Within DFT-r2SCAN, LaAgAs$_{2}$ (space group P4/nmm) is found to have an atomic volume of 22.7 Å^3/atom.

Within DFT-r2SCAN, Ni2ZnB (space group C2/m, no. 12) (spin-paired calculation) is found to have a theoretical density of 8.15 g/cm³, a cohesive energy E$_{c}$ of 4.53 eV per atom and a DOS(E$_{F}$) of 0.34 per eV per atom.

Nd$_{8}$Pt$_{9}$Sb$_{7}$ (space group F$\bar{4}$3m) was studied in DFT-r2SCAN, where its atomic volume equals 25.2 Å^3/atom.

Within r2SCAN+rVV10, K$_{2}$CaFeO$_{4}$ (space group I$\bar{4}$) is found to have a magnetization M of 0.00 Bohr magnetons per atom.

Within DFT-PBEsol, BaFe$_{2}$P$_{2}$ (space group I4/mmm) is found to have a formation energy from the elements of -0.92 eV per atom.

In experiments on LiCoO2 (R-3m), the volume is 8.06 Å³/atom (diffraction). Within DFT-PBE, layered lithium cobalt oxide is found to have an atomic volume of 8.2 Å^3/atom.

Pb$_{2}$HgWO$_{6}$ (space group C2) was studied in DFT-r2SCAN, where its calculated E$_{gap}$ equals 2.69 eV.

RbSrBr$_{3}$ (space group Pm$\bar{3}$m) was studied in r2SCAN+rVV10, where its atomic volume equals 41.0 Å^3/atom.

Sr$_{2}$CoMnO$_{5}$ (space group Pmc2$_{1}$) was studied in DFT-r2SCAN, where its formation energy from the elements equals -2.38 eV per atom.

Ba$_{2}$LaN$_{2}$ (space group P6$_{3}$/mmc) was studied in r2SCAN+rVV10, where its atomic volume equals 27.2 Å^3/atom.

Ba2ThGeO6 (space group Fm-3m) was studied in DFT-r2SCAN, where its theoretical density equals 7.53 g/cm³, its formation energy with respect to competing phases equals 126 meV atom⁻¹ and its cohesive energy E$_{c}$ equals 6.13 eV per atom.

Within r2SCAN+rVV10, BaSbO2(OH)3 (space group P-1) is found to have an atomic volume of 10.9 Å^3/atom.

Mg$_{3}$Zr$_{2}$F$_{14}$ (space group C2/m) was studied in DFT-r2SCAN, where its theoretical density equals 2.61 g/cm³, its formation energy with respect to competing phases equals 81 meV atom⁻¹ and its cohesive energy E$_{c}$ equals 5.38 eV per atom.

Within DFT-PBE, Y$_{2}$Cu$_{3}$Be$_{14}$ (space group R3m) is found to have a bulk modulus of 110 GPa.

Within DFT-r2SCAN, Mn$_{5}$FeO$_{8}$ (space group R$\bar{3}$) is found to have an atomic volume of 10.9 Å^3/atom.

Within DFT-r2SCAN, ZrIr$_{3}$B (space group Pm$\bar{3}$m) is found to have a theoretical density of 15.78 g/cm³, a cohesive energy E$_{c}$ of 7.27 eV per atom and a DOS(E$_{F}$) of 0.07 per eV per atom.

CaThF$_{6}$ (space group P2$_{1}$/m) was studied in DFT-r2SCAN, where its magnetization M equals 0.00 Bohr magnetons per atom.

Cr$_{5}$O$_{6}$F$_{6}$ (space group C2/m) was studied in r2SCAN+U, where its atomic volume equals 10.3 Å^3/atom.

Within DFT-HSE06, BaYCuTeSe$_{2}$ (space group Cmcm) is found to have a magnetization M of 0.00 Bohr magnetons per atom.

LiInH$_{4}$ (space group I$\bar{4}$) was studied in DFT-HSE06, where its calculated smallest direct band-gap energy E$_{g}$,dir equals 6.35 eV.

Cs$_{2}$CoVCl$_{6}$ (space group P$\bar{3}$m1) was studied in DFT-r2SCAN, where its maximum local magnetic moment equals 2.44 Bohr magnetons and its saturation magnetization equals 0.00 T.

Within DFT-HSE06, Cs3BP2 (space group C2/c) is found to have a calculated smallest direct band-gap energy E$_{g}$,dir of 2.55 eV.

Within r2SCAN+rVV10, KSeH (space group P2$_{1}$/m) is found to have a magnetization M of 0.00 Bohr magnetons per atom.

Sr$_{3}$YV$_{2}$O$_{8}$ (space group P4mm) (double counting: following, kelvin: 600) was studied in PBEsol+DMFT at 600 K, paramagnetic, where its largest long-lived local moment along one axis in paramagnetic DMFT equals 2.8 Bohr magnetons and its largest instantaneous local magnetic moment along one axis from DMFT equals 2.97 Bohr magnetons.

Within DFT-r2SCAN, SrLa3Cu4O12 (space group Im-3) is found to have a theoretical density of 6.98 g/cm³, a cohesive energy E$_{c}$ of 5.26 eV per atom and a DOS(E$_{F}$) of 0.196 per eV per atom.

Hg$_{2}$WSe$_{2}$ (space group R3m) was studied in HSEsol, where its magnetization M equals 0.00 Bohr magnetons per atom.

Ba3Ho4O9 (space group R3) was studied in DFT-PBEsol, where its theoretical density equals 7.66 g/cm³.

Lu3YO6 (space group R3) was studied in DFT-HSE06, where its calculated E$_{gap}$ equals 5.96 eV.

Within DFT-HSE06, LaYO$_{3}$ (lanthanum yttrium oxide) (space group R3c) is found to have a calculated E$_{gap}$ of 5.74 eV.

Within DFT-r2SCAN, Pt$_{2}$B (space group Cmc2$_{1}$) (non-spin-polarized) is found to have a theoretical density of 16.71 g/cm³, a cohesive energy E$_{c}$ of 6.10 eV per atom and a DOS(E$_{F}$) of 0.291 per eV per atom.

CaCO$_{3}$ (calcium carbonate) (space group P321) was studied in DFT-HSE06, where its magnetization M equals 0.00 Bohr magnetons per atom.

ZrS$_{4}$ (space group Cmmm) was studied in DFT-HSE06, where its calculated E$_{gap}$ equals 0.00 eV.